Computed values

[Meep, on r2SCAN] Ca7Ge3N2 in Cmmm: dense-line contrast of the mask = 94.5 %, mask's best-focus shift between two pitches = 14.6 nm
[r2SCAN, from the optical spectrum] Au3Pd4Mn in I4/mmm, No. 139: plasma frequency ω_p of the free electrons = 5.28 eV
[G0W0 with the Bethe-Salpeter equation (from r2SCAN)] Bi3SbO7 in P-1, No. 2 (remark: estimated for the indirect exciton, with the direct one at 3.63 eV): calculated optical gap E_opt from G_0W_0 plus the Bethe-Salpeter equation = 3.53 eV [experiment: band gap 2.71 eV (powder, UV-vis diffuse reflectance)]
[r2SCAN] Au5Pd4 in I4/mmm, No. 139: bulk elastic modulus = 169 GPa
[r2SCAN] Y3Si5 in P-62c, No. 190: redness minus yellowness (a* − b*) = 2.1
[Boltzmann equation in r2SCAN, with Ge's mass set to 28.1] wurtzite-stannite copper cadmium germanium sulfide in Pmn21, No. 31, temperature: 300, mass of: Ge, mass: 28.1: directionally averaged κ_L at room temperature from the r2SCAN phonon BTE with one element's mass altered = 4.34 W m-1 K-1, largest eigenvalue of κ_lat (r2SCAN, phonon BTE, T = 300 K, one element's mass altered) = 4.77 W m-1 K-1, lattice thermal conductivity along the least conductive direction at room temperature (BTE, r2SCAN, one element's atomic mass modified) = 3.59 W m-1 K-1, lattice thermal conductivity anisotropy κ_max/κ_min at room temperature with one element's mass changed (BTE, r2SCAN) = 1.33, isotopically pure average lattice thermal conductivity at room temperature (r2SCAN, BTE, one element's mass changed) = 4.41 W m-1 K-1, mean fractional linewidth ⟨Γ/ω⟩ at room temperature from the phonon BTE (r2SCAN, one element assigned a different mass) = 3.11 %
[r2SCAN+rVV10] ordered Hg0.5Cd0.5BeS2 (102) surface in I-42m, No. 121: VBM depth below vacuum = 6.10 eV
[r2SCAN] Co2Sc3Ge3 in Cmcm, No. 63: volumetric mass density = 5.93 g/cm3, decomposition energy ΔE_d (compound minus competing phases) = 12 meV per atom, cohesive energy = 4.87 eV atom⁻¹, N(E_F) = 0.35 per eV per atom
[Eliashberg theory (on r2SCAN's linear response, with PBEsol's spin-orbit correction)] Hf2V2C3 in C2/m: Sommerfeld coefficient γ (r2SCAN, SOC-corrected where applicable) = 7.40 mJ/(mol K²), anisotropic Eliashberg T_c (r2SCAN, with any spin-orbit correction) = 0.0 K, electron-phonon interaction constant λ = 0.28, isotropic Eliashberg T_c = 0.0 K, λ_ep⟨(ħω)²⟩ in r²SCAN, including any correction for spin–orbit coupling = 616 meV², logarithmic moment ω_log of the Eliashberg spectral function at the r2SCAN level, after any spin-orbit correction = 32.8 meV
[r2SCAN] Sc5GeTe4 (310) surface in I4/m, No. 87: workfunction = 3.47 eV
[r2SCAN+rVV10] Be2BaP2 in I4/mmm, No. 139: r2SCAN Boltzmann-transport lattice thermal conductivity κ_l along the best-conducting direction at room temperature = 10.19 W m-1 K-1
[r2SCAN] Al2CuAgS4 in I-42m, No. 121: r2SCAN Boltzmann-transport lattice thermal conductivity κ_l along the best-conducting direction at room temperature = 4.16 W m-1 K-1
[r2SCAN] rubidium dichromate (010) surface in C2/c, No. 15, no spin: surface formation energy = 0.18 J/m2
[r2SCAN] Y4SbTe3 in Pm-3m, No. 221: magnetic moment = 0.00 Bohr magnetons per atom
[HSE06] cesium dihydrogen phosphite in P21/c, No. 14: calculated direct band gap = 7.90 eV
[r2SCAN+U] Sr6YMnB6O18 in P-1, No. 2: ΔE_f = -3.12 eV atom⁻¹